Sn2ZnS2Se (space group P3m1); PW91; theoretical band gap Eg: 1.23 eV
ordered Zn0.5Hg0.5S0.5Se0.5 (space group No. 25), +3% biaxial strain in the (001) plane; Stillinger-Weber (force field); volume: 24.5 A^3/atom
YScInN3 (yttrium scandium indium nitride) (space group No. 156); DFT-PBEsol; G_VRH: 105.5 GPa; Hill-averaged Young's modulus: 265.8 GPa; elastic tensor component C11: 353.4 GPa; elastic tensor component C12: 112.2 GPa; elastic tensor component C13: 97.48 GPa
PbTiO2Se (space group No. 25), on the lattice of PbTiO2S; DFT-PBEsol; average nearest-neighbour interatomic distance: 2.138 Å; mean Se-site bond distance (CN = 2): 2.499 Å
Pb3HgO4 (lead mercury oxide) (space group No. 123); r2SCAN+rVV10; min. optical phonon freq. at Γ (imag. as negative): -225.1 cm^-1
Li2BiNbO6 (space group R3); DFT-PBE; volume: 11.4 A^3/atom
AgBSi (space group No. 194); PET-OMAD-S (machine-learned potential); volume: 13.9 A^3/atom
manganese(II) sulfide (space group No. 194), at 6 GPa; PET-OMat-S (machine-learned potential); volume: 14.0 A^3/atom; vs measured: MnS (F-43m) at ambient pressure: volume 21.95 Å³/atom (diffraction)
CdSiO3 (space group Imm2); DFT-r2SCAN; conduction-band effective mass: 0.31 mₑ
L10 MnGa (space group P4/mmm), +1.5% biaxial strain in the (001) plane; DFT (LDA); DOS within ~0.2 eV of EF: 0.485 states/eV per atom; average Fermi velocity: 4.958 10⁵ m/s; spin polarization around the Fermi energy: -29.63 %; maximum local spin moment: 2.657 μ_B
β-quartz GeO2 (space group P6222); AM05; conduction-band effective mass: 0.41 mₑ
Hg4GeS6 (space group Cc), -0.75% biaxial strain in the (001) plane; HSE06@PBE; theoretical band gap Eg: 1.12 eV
tin dioxide (space group No. 154); DFT-PBEsol (remark: without LO-TO splitting); ω_max(Γ): 760 cm^-1; vs measured: SnO2 (rutile, P42/mnm): highest zone-centre phonon 782 cm⁻¹ (single crystal, B2g, Raman active)
SrCaHfTiO6 (space group F-43m); SevenNet-l3i5 (machine-learned potential); ΔEf: -3.20 eV atom⁻¹
Y3TaO7 (space group C2221), -3% biaxial strain in the (001) plane; DFT-PBEsol (remark: doubtful); conduction-band effective mass: 1.67 mₑ
ordered Cd0.6Zn0.4S0.6Se0.4 (space group No. 8), +0.75% uniaxial strain along [001]; PET-MAD-S 1.6 (machine-learned potential); volume: 24.2 A^3/atom